Computed values

Ti2Pt2GeSi (P-4m2), under +4.5% shear between [001] and [110] | PBEsol (remark: without LO-TO splitting) | highest Γ-point phonon frequency 342 cm-1
rock-salt SrS (Fm-3m) | optB88-vdW | hole conductivity effective mass (directional harmonic mean) 0.522 m_0
MoP (P-6m2) | PBEsol | volume per atom 14.1 Å³ per atom; vs experiment: volume = 14.35 Å³/atom (diffraction)
Mg2ZnO3 (I4/mmm) | MS2 | hole conductivity effective mass (directional harmonic mean) 0.826 m_0
HfTiC (R3m) | PBEsol | elastic Debye temperature θD 406.7 K
ordered Hf0.5Zr0.5N (P-6m2) | PBEsol | electrical resistivity at 300 K 14.8 μΩ-cm
half-Heusler LuNiSb (F-43m) | PET-OMAD-S (machine-learned potential) | G_Hill 54.34 GPa | E_VRH 139.4 GPa | c11 205.3 GPa | c12 57.96 GPa | c44 44.24 GPa | Poisson's ratio (Voigt–Reuss–Hill average) 0.283
TiPtCoAl (P4mm) | r2SCAN | (ρλ)_ab 7.524 10⁻¹⁶ Ω m² | ρλ along the c-axis 35.16 10⁻¹⁶ Ω m²
LiNi2Si (Fm-3m) | LDA (VWN) | computed E_gap 0.00 eV
B2 IrAl (Pm-3m) | r2SCAN | directionally averaged bare plasma frequency 4.350 eV | (ρλ)_avg over directions 24.01 10⁻¹⁶ Ω m²
wurtzite ZnS | HSE06@PBE | computed minimum direct band gap 3.466 eV; vs experiment: band gap = 3.91 eV (2H, 2 K, gap at Gamma)
wurtzite BN, under +1.5% shear between [1-100] and [0001] | HSE03 | computed E_gap 6.25 eV; vs experiment: unstrained BN (h-BN, P63/mmc): band gap = 6.1 eV
ordered Ge0.75Si0.25 (P3m1), ε_biax = -4.5% in the (0001) plane | r2SCAN | strain perpendicular to the (0001) plane 1.355 %
rock-salt BaTe (Fm-3m), +0.75% axial strain in the [110] direction | rSCAN | volume per atom 44.4 Å³ per atom; vs experiment: unstrained BaTe (Fm-3m): volume = 42.62 Å³/atom (diffraction)
shandite Ni3Sn2S2 | PBEsol | a-axis length 5.424 Å | lattice parameter c 13.03 Å | calculated density 7.168 g/cm³ | ⟨dNN⟩ 2.315 Å; vs experiment: a = 5.459, c = 13.169 Å (diffraction), density = 6.97 g/cm³ (rhombohedral, calculated from X-ray cell)
rock-salt RbCl (Fm-3m) | PBEsol | G_Hill 8.41 GPa | E_VRH 21.60 GPa | c11 39.31 GPa | c12 5.39 GPa | c44 5.04 GPa | highest Γ-point phonon frequency of the simulation cell 123.8 cm-1; vs experiment: shear modulus = 7.64 GPa (rock salt, 300 K, Hill average of single-crystal elastic constants, ultrasonic pulse), Young's modulus = 19 GPa (polycrystal, 298 K), C11 = 36.46 GPa (295 K), C12 = 6.12 GPa (cubic, single crystal, 300 K), C44 = 4.7 GPa (295 K)